Compound	Space group	System	Method	Remark	Computed direct gap E_g,dir [eV]	experimental value
GeSi5	P3m1, trigonal	-	GW (G₀W₀@PBE)	-	2.058	-
zinc-blende SiGe	F-43m	-	DFT (PBE)	-	1.369	-
Ga2TeSe	R3m	+2% biaxial strain in the (0001) plane	HSE06@PBE	doubtful: the gap is so narrow that the bands may be crossed or inverted	0.103	GaTe0.5Se0.5 (alloy, monoclinic, C2/m): band gap = 1.8 eV (nanostructure, photoluminescence)
ordered CsCl0.5Br0.5	P4/mmm, tetragonal	-	DFT (PBEsol)	-	4.706	-
cubic strontium titanate	-	started as Pmmm	GW (G₀W₀@PBE)	-	3.736	smallest direct gap = 3.75 eV (cubic perovskite)
ordered W0.5Mo0.5O3	Imma, orthorhombic	-	DFT-LDA	doubtful: the gap is so narrow that the bands may be crossed or inverted	0.138	-
CsPbBr3 (cesium lead bromide)	Pm-3m, cubic	on the lattice of CsPbI3	HSE06@PBE	-	2.843	-
Pb2ZrTiO6 (PZT 50/50)	P4/mmm, tetragonal	-	WC	-	2.165	-